First-principles data

| formula | symmetry | case | functional | remark | result | experimental value |
|---|---|---|---|---|---|---|
| RbAlP | C2/m | - | r2SCAN | - | volume 25.9 Å³ per atom | - |
| WNbS4 | R-3m | 1 + 1 superlattice | rev-vdW-DF2 | - | calculated band gap 0.00 eV | - |
| matlockite-type BaFI | P4/nmm | - | r2SCAN | - | lattice constant a 4.671 Å; lattice constant c 8.037 Å; density 5.364 g/cm³; mean distance to the nearest neighbour 2.997 Å; mean distance from F to its 4 nearest neighbours 2.696 Å | a = 4.654, c = 7.962 Å (PbFCl type, single crystal, X-ray diffraction); BaFI (P4/nmm): density = 5.45 g/cm³ (Eu-doped) |
| Ce2CuAgO2S2 | P21/m | 2 + 2 superlattice | PBEsol | doubtful: a label or description may not fit the structure that was computed | mean distance from Cu to its 4 nearest neighbours 2.379 Å | - |
| AlFe3 | Pm-3n | - | optPBE-vdW | - | calculated band gap 0.00 eV | AlFe3 (Fm-3m): band gap = 0 eV (metallic, no gap) |
| MgSrBa2Se2S2 | Pm | 3 + 3 superlattice | r2SCAN | - | energy of formation -2.08 eV per atom | - |
| MgCu2SnSe2S2 | P2 | 1 + 1 superlattice | SCAN+rVV10 | doubtful: it includes the strain energy of another functional's geometry | energy of formation -0.65 eV per atom | - |
| AuCuNi6 | P2/m | 1 + 1 superlattice | MACE-MPA-0 (machine-learned potential) | - | bulk modulus 175 GPa | - |
| Nb2Ta2C3 | R3m | 4 + 4 superlattice | HSE06 | - | energy of formation -0.76 eV per atom | - |
| PtNiNb2Ge2 | P2_1/c | 2 + 2 superlattice | PBEsol | - | density of states within about 0.4 eV of the Fermi level 0.590 states/eV per atom | - |
| GeP | - | free-standing 2D crystal, two layers, parallel, P over P | r2SCAN+D3(BJ) | - | electron affinity 4.54 eV | - |
| Mg4CdZnTi2 | P4/mmm | 1 + 1 superlattice | PBEsol+DMFT | not the ground state | calculated band gap 0.00 eV | - |
| Co2TeSeS2 | P21 | 2 + 2 superlattice | PBEsol | - | density of states within about 0.4 eV of the Fermi level 0.738 states/eV per atom | - |
| Ti6GeSb | C2/m | 2 + 2 superlattice | OFR2 | doubtful: it includes the strain energy of another functional's geometry | energy of formation -0.40 eV per atom | - |
| linzhiite (FeSi2) | - | - | LDA | - | volume 12.0 Å³ per atom | volume = 12.47 Å³/atom (diffraction) |
| Fe3CuBi2Sb2Te4 | Pm | 1 + 1 superlattice | SevenNet-0 (machine-learned potential) | not the ground state; doubtful: it relaxed to a cell whose proportions differ from the given one's by over 8% | elastic Debye temperature 109.7 K | - |